Crystal & Space group & Case & Method & Remark & Result & lab value \\
\hline
rhombohedral Sc$_2$SiSe & R$\bar{3}$m & +3% uniaxial deformation along [11$\bar{2}$0] & SevenNet-0 (machine-learned potential) & - & elastic strain energy 2.434 meV/atom; uniaxial normal stress (compression negative) 1.262 GPa & - \\
monoclinic C$_{10}$H$_{18}$ & P2$_1$/c & - & SCC-DFTB+LJ (tight binding) & doubtful & hole eff. mass (directional harmonic avg.) 5.693 m₀ & - \\
cubic K$_3$TeO$_4$F & P$\bar{4}$3m & - & HSE & doubtful & hole eff. mass (directional harmonic avg.) 5.142 m₀ & - \\
hexagonal Co$_4$AgNi & P$\bar{6}$m2 & - & MACE-MPA-0 (machine-learned potential) & without LO-TO splitting & highest optical phonon frequency at Γ 251 cm^-1 & - \\
LuGa2Al2 & I4/mmm & - & SevenNet-l3i5 (machine-learned potential) & - & ΔH$_f$ -0.31 eV per atom & - \\
tetragonal Sr$_2$Zn$_4$GeSi$_3$ & P$\bar{4}$m2 & biaxially strained by -1% in the (001) plane & OFR2 & - & mean density of states in a window of roughly ±0.2 eV centred on E$_F$ 0.186 states/eV per atom; elastic strain energy 1.914 meV/atom; average in-plane normal stress (+ tensile, − compressive) -1.627 GPa & - \\
rhombohedral Al$_6$N$_5$Sb & R3 & - & GGA-PBEsol & without LO-TO splitting & highest optical phonon frequency at Γ 678 cm^-1 & - \\
WO2 & R3m & - & r2SCAN+D3(BJ) & - & V/N 11.4 Å3/atom & WO2 (P21/c): volume = 11.09 Å³/atom (diffraction) \\
KHf2Cl6 & P-31m & - & GGA-PBEsol & - & V/N 26.8 Å3/atom & - \\
rhombohedral InBN$_2$ & R3m & - & HSE06@PBE & - & calculated energy band gap 1.89 eV & - \\
rhombohedral magnesium titanate (MgTiO$_3$) & R$\bar{3}$ & R$\bar{3}$ site ordering, fraction of unlike pairs = 62% & HSE & - & calculated energy band gap 4.73 eV & MgTiO3 (geikielite, R-3): band gap = 3.7 eV \\
monoclinic Y$_2$C$_3$N$_6$ & C2/m & +1% uniaxial deformation along [010] & r²SCAN & - & m$_e$* 0.80 m₀ & - \\
cubic LiNbIrIn & F$\bar{4}$3m & - & RPA@r2SCAN & doubtful: it includes the strain energy of another functional's geometry & ΔH$_f$ -0.48 eV per atom & - \\
trigonal Ta$_3$Pt$_3$Cu$_4$ & P3m1 & - & MACE-MPA-0 (machine-learned potential) & - & V/N 15.1 Å3/atom & - \\
MgVN2 & P63/mmc & - & OFR2 & - & V/N 9.0 Å3/atom & - \\
orthorhombic Bi$_2$SnO$_5$ & Cmc2$_1$ & - & GGA-PBEsol & - & V/N 15.5 Å3/atom & - \\